{"compound": "MoReS2Te2", "space_group": "Imm2, no. 44", "system": "substitutional arsenic impurity at the sulfur site (next to 2 Mo and 1 Re), 25% As-doped", "method": "PBE", "a-axis length [Å]": 7.054, "b [Å]": 7.389, "lattice parameter c [Å]": 10.35, "average distance from the dopant site to its 3 nearest neighbors [Å]": 2.504, "relative change in volume per atom [%]": 0.396}
{"compound": "HgZn5S3Se3", "space_group": "P3m1, no. 156", "method": "PBEsol", "a-axis length [Å]": 3.940, "lattice parameter c [Å]": 19.41}
{"compound": "FeNi6Sb", "space_group": "P4/mmm", "method": "PBEsol", "a-axis length [Å]": 3.608, "lattice parameter c [Å]": 7.098}
{"compound": "NaAg2", "space_group": "P6/mmm, no. 191", "system": "substitutional indium impurity at the silver site, site fraction 1/18", "method": "PBEsol", "a-axis length [Å]": 4.872, "lattice parameter c [Å]": 2.811, "average distance from the dopant site to its 11 nearest neighbors [Å]": 3.032, "relative change in volume per atom [%]": 1.049}
{"compound": "2H-aluminum phosphide", "method": "PBEsol", "a-axis length [Å]": 3.862, "lattice parameter c [Å]": 6.340, "volumetric mass density [g/cm3]": 2.351, "mean NN distance [Å]": 2.366, "shortest interatomic distance [Å]": 2.366, "lab value": "AlP (F-43m): density = 2.42 g/cm³"}
{"compound": "ordered In0.5Ga0.5P0.5Sb0.5", "space_group": "P3m1, no. 156", "system": "substitutional tellurium impurity at the phosphorus site, biaxially strained by +2% in the ordered crystal's own (0001) plane, 1 out of 9", "method": "PBE", "a-axis length [Å]": 4.359, "lattice parameter c [Å]": 7.133, "average distance from the dopant site to its 4 nearest neighbors [Å]": 2.928, "relative change in volume per atom [%]": 0.399}
{"compound": "Si18C17N", "space_group": "R3m, no. 160", "method": "LDA", "a-axis length [Å]": 9.173, "lattice parameter c [Å]": 14.98}
{"compound": "orthorhombic platinum silicide", "method": "PBE", "a-axis length [Å]": 5.648, "b [Å]": 3.640, "lattice parameter c [Å]": 5.984, "lab value": "a = 5.595, b = 3.603, c = 5.932 Å (diffraction, on the paper's own axes)"}